Experiment gives SnFe3 (P63/mmc) an ordered moment of 2.2 μB (for Fe, saturation magnetisation). Calculations on SnFe3 in P6_3/mmc with GGA-PBEsol yield a density of states within about 0.4 eV of the Fermi energy of 0.769 states/eV per atom, a DOS spin polarization near E_F of -24.56 % and a largest single-site spin moment (m_max) of 2.213 μB.
With HSE, we obtain for Al4GaSe7 in Pmn2_1 (remark: doubtful: the average over energy may be far from the value at the Fermi level itself, and can even change the other way) a density of states within about 0.4 eV of the Fermi energy of 0.225 states/eV per atom.
With GGA-PBEsol, we obtain for a neutral Se-on-Sn antisite in Ag4Sn3Se8 in R-3m (30-atom cell) a density of states within about 0.4 eV of the Fermi energy of 0.322 states/eV per atom.
With vdW-DF2, we obtain for the neutral point defect Y_Ca in Au3YCa2 in Cmmm (24-atom cell) a density of states within about 0.4 eV of the Fermi energy of 0.619 states/eV per atom.
With HSEsol, we obtain for a neutral Cu vacancy (next to 4 Al and 8 Pt) in Pt3Cu2Al3 in P4mm (32-atom cell) a density of states within about 0.4 eV of the Fermi energy of 0.289 states/eV per atom.
Calculations on the point defect Ag_Fe in FeSi in Pm-3m (3.7% Ag) with optPBE-vdW (remark: doubtful) yield a density of states within about 0.4 eV of the Fermi energy of 0.624 states/eV per atom.
With r²SCAN, we obtain for Nb3Ta4 in P6/mmm a density of states within about 0.4 eV of the Fermi energy of 0.910 states/eV per atom.
Calculations on Cs2WSBr5 in I4mm with GGA-PBEsol (remark: doubtful: the average over energy may be far from the value at the Fermi level itself, and can even change the other way) yield a density of states within about 0.4 eV of the Fermi energy of 0.465 states/eV per atom.
Calculations on AlCu4Zr in F-43m with optB88-vdW yield a density of states within about 0.4 eV of the Fermi energy of 0.585 states/eV per atom.
With AM05, we obtain for the point defect Na_Li in InMgLi2 in Fm-3m (1 in 16) a density of states within about 0.4 eV of the Fermi energy of 0.310 states/eV per atom.
Calculations on In7Au2Ba3 in R-3m with TASK yield a density of states within about 0.4 eV of the Fermi energy of 0.423 states/eV per atom.
Calculations on Sc4SSe5 in C2/m with HSEsol yield a density of states within about 0.4 eV of the Fermi energy of 0.032 states/eV per atom.
Calculations on the point defect Cd_Ti in A15 PtTi3 (1 in 24) with GGA-PBEsol yield a density of states within about 0.4 eV of the Fermi energy of 1.143 states/eV per atom.
With r2SCAN+SOC, we obtain for the neutral point defect Ga_Zn in Ga3ZnLa in I4mm (25-atom cell) a density of states within about 0.4 eV of the Fermi energy of 0.254 states/eV per atom.
Calculations on the point defect Sn_Zn (5-fold site) in Ga4Zn3PdSr2 in C222 (1 in 9) with GGA-PBEsol yield a density of states within about 0.4 eV of the Fermi energy of 0.437 states/eV per atom.
With r²SCAN, we obtain for BiIn in P4/nmm a density of states within about 0.4 eV of the Fermi energy of 0.288 states/eV per atom.